r2SCAN predicts that YPt2Cd in #225 has an average volume per atom of 19.2 A^3/atom.
r2SCAN gives Mg2Rh5ZnB2 in #127 an average volume per atom of 12.7 A^3/atom.
r2SCAN predicts that V7Pt in #229 has an average volume per atom of 13.3 A^3/atom.
r2SCAN+rVV10 predicts that ScGe2AsI2 in P3m1 has an average volume per atom of 29.5 A^3/atom.
r2SCAN predicts that ScRh3B2 in Cm has an average volume per atom of 12.4 A^3/atom.
r2SCAN gives Rb2GeSe3 in #12 an average volume per atom of 34.9 A^3/atom. When it is measured, the volume is 33.99 Å³/atom (diffraction).
r2SCAN predicts that Sm3AgSnS7 in #173 has an average volume per atom of 22.5 A^3/atom.
PBE predicts that Mg5HgGa3Al in #160 has an average volume per atom of 19.9 A^3/atom.
PBEsol gives Li5Pt6P6 in #229 an average volume per atom of 15.0 A^3/atom.
r2SCAN predicts that KNiGa8 in #225 has an average volume per atom of 20.2 A^3/atom.
r2SCAN+rVV10 gives TaTe3 in #11 an average volume per atom of 28.3 A^3/atom.
PBEsol gives CaY2Te3 in Immm an average volume per atom of 28.8 A^3/atom.